{"compound": "Nb2Re2S7Te", "space_group": "Pm, #6", "system": "+0.5% uniaxial strain along [010]", "method": "r2SCAN+rVV10", "mean electron mass [m_e]": 1.44}
{"compound": "B4AlP3As2", "space_group": "Imm2, #44", "method": "GFN1-xTB (tight binding)", "elastic Debye temperature [K]": 677.6}
{"compound": "NiAs-type BaO", "system": "at 16 GPa", "method": "PET-OMAD-S (machine-learned potential)", "volume [Å³/atom]": 17.2}
{"compound": "LaSc4Ga5", "space_group": "P4/mmm, #123", "method": "r²SCAN", "energy of formation [eV/atom]": -0.64}
{"compound": "Ba2FePtO6", "space_group": "Fm-3m, #225", "method": "SevenNet-0 (machine-learned potential)", "lowest optical phonon at the zone centre (negative if imaginary) [cm⁻¹]": 116.2}
{"compound": "BaYbFe4O7", "space_group": "I-4", "method": "mTASK", "remark": "4f moments left out", "largest spin moment on one atom [μB]": 3.962}
{"compound": "LaYScAlO6", "space_group": "R3, #146", "method": "GGA-PBEsol", "volume [Å³/atom]": 12.3}
{"compound": "Li3VO4", "space_group": "C2/m, #12", "method": "GW (G0W0 from r2SCAN)", "calculated band gap [eV]": 2.39, "lab value": "Li3VO4 (Pmn21): optical gap = 3.87 eV (single crystal, UV-visible transmission edge)"}
{"compound": "Cd4GeSiO8", "space_group": "P2/m, #10", "system": "+2.4% biaxial strain in the (010) plane, other dimensions held", "method": "rev-vdW-DF2", "mean electron mass [m_e]": 0.12}
{"compound": "Cu4UO5", "space_group": "I4/m, #87", "method": "M08-SO", "calculated smallest direct gap [eV]": 5.678}
{"compound": "RuNi3Al4", "space_group": "P4/mmm", "method": "BLYP", "density of states within about 0.2 eV of the Fermi level [states/eV per atom]": 0.456}
{"compound": "TiIrCuAl5", "space_group": "P3m1", "system": "+1% biaxial strain in the (0001) plane", "method": "GGA-PBEsol", "density of states within about 0.2 eV of the Fermi level [states/eV per atom]": 0.520, "energy relative to the unstrained cell [meV/atom]": 1.993, "mean in-plane stress, positive in tension [GPa]": 1.895}